First-principles data

Formula, Symmetry, System, Theory, Remark, Result, expt.
LiPtF6, R-3, +1.5% biaxial strain in the (0001) plane, rSCAN, -, DOS near EF (about ±0.2 eV) 0.941 states/eV per atom; energy relative to the unstrained structure -0.138 meV per atom; avg. in-plane stress (+ = tension) 0.612 GPa, -
LaMg₄NaP₄, "P2/m, no. 10", -, BLYP+D3, -, ΔEf -1.13 eV atom⁻¹, -
AuFe₃, "Pm3̄m, no. 221", -, PBEsol, -, min. optical phonon freq. at Γ (imag. as negative) 135.0 1/cm, -
AlGaNP, "Pmm2, no. 25", -, PBEsol, -, ΔEf -0.50 eV atom⁻¹, -
ordered ZnS₀.₅Se₀.₅, "P3m1, no. 156", -, PBE0@PBE, -, "computed direct gap Eg,dir 3.136 eV", -
SiC, "Amm2, no. 38", -, PBEsol, without LO-TO splitting, highest phonon wavenumber at q = 0 (without LO–TO splitting) 887 1/cm, "SiC (3C (zinc blende), F-43m): highest zone-centre phonon = 797.5 cm⁻¹ (292 K, FTIR reflectance)"
BaCaF2Cl2, R-3m, at 1 GPa, PBE, -, "computed direct gap Eg,dir 3.229 eV", -
BiPtRhLi, "F4̄3m, no. 216", 6 GPa, WC, -, average Fermi velocity 3.022 10⁵ m/s, -
AlLaO₃, "P3m1, no. 156", -, PW91, doubtful: it includes the strain energy of another functional's geometry, ΔEf -2.76 eV atom⁻¹, "AlLaO3 (perovskite, R-3c): formation enthalpy = -1801.6 kJ/mol (298 K)"
Cd₃SeTe₂, "I4̄m2, no. 119", under biaxial strain of -0.8% in the (001) plane, PBEsol, -, strain component in the direction normal to (001) 1.126 %, -
CsMnP, P4/nmm, spins ferromagnetic, PBEsol, -, average volume per atom 29.2 Å³ per atom, CsMnP (P4/nmm): volume = 26.67 Å³/atom (diffraction)
Mn6TaPtN2, P4/mmm, -, PET-OMat-S (machine-learned potential), -, isotropic shear modulus μ (Hill approximation) 87.24 GPa; VRH Young's modulus 214.7 GPa; elastic modulus C11 265.9 GPa; elastic modulus C12 76.34 GPa; elastic modulus C13 67.86 GPa; elastic modulus C33 240.1 GPa, -
SbNbBi₂I₂, "P6̄m2, no. 187", -, LDA, doubtful: it includes the strain energy of another functional's geometry, ΔEf 0.01 eV atom⁻¹, -
stishovite (SiO2), P42/mnm, -, CHGNet 0.3.0 (machine-learned potential), -, isotropic shear modulus μ (Hill approximation) 147.6 GPa; VRH Young's modulus 358.3 GPa; elastic modulus C11 296.5 GPa; elastic modulus C12 153.2 GPa; elastic modulus C13 131.9 GPa; elastic modulus C33 484.7 GPa, "shear modulus = 217 GPa (stishovite), Young's modulus = 531 GPa (ultrasonic sound velocities), C11 = 455 GPa (single crystal, Brillouin scattering), C12 = 211 GPa (stishovite (rutile structure), 298 K), C13 = 192 GPa (single crystal, Brillouin scattering), C33 = 776 GPa (stishovite (rutile structure), 298 K)"
Ni₄Pd₂Pt₃Fe₃, "Pmm2, no. 25", "[010], [100] shear strain component = +3.38%", PET-OMat-S (machine-learned potential), -, energy relative to the unstrained structure 5.288 meV per atom; shearing stress 3.821 GPa, -
pyrite-type RuTe₂, -, -, r2SCAN, -, bulk modulus B0 120 GPa, -
Al₂GaPAs₂, "P3m1, no. 156", uniaxial [0001] strain of -1%, GFN1-xTB (tight binding), -, average volume per atom 22.0 Å³ per atom, -
ordered Sn₀.₂₅Si₀.₇₅, "Fmm2, no. 42", uniaxial [001] strain of +3%, GFN1-xTB (tight binding), -, min. optical phonon freq. at Γ (imag. as negative) 79.38 1/cm, -
PtVSe₂Te₂, "Pm, no. 6", -, PBE, doubtful: it includes the strain energy of another functional's geometry, ΔEf -0.35 eV atom⁻¹, -
SnSi₂O₆, "C222, no. 21", -, HSEsol, -, computed energy gap 5.15 eV, -
NbLiO₃, "C2/m, no. 12", "uniaxial ε_[010] = +1.6%, ε⊥ = 0", LDA, -, energy relative to the unstrained structure 1.923 meV per atom; tension-positive uniaxial stress 3.404 GPa, -
FePdNi2, R3m, -, WC, -, total magnetic moment per atom 1.06 μ_B/atom, -
PdPtSe₄, "P2₁/c, no. 14", "ε_biax = +1% in the (001) plane, all other strains zero", rev-vdW-DF2, -, energy relative to the unstrained structure 1.662 meV per atom; avg. in-plane stress (+ = tension) 1.226 GPa, -
WN, "P6₃mc, no. 186", "ε_biax = +3% in the (0001) plane, all other strains zero", LDA, -, computed energy gap 0.00 eV, -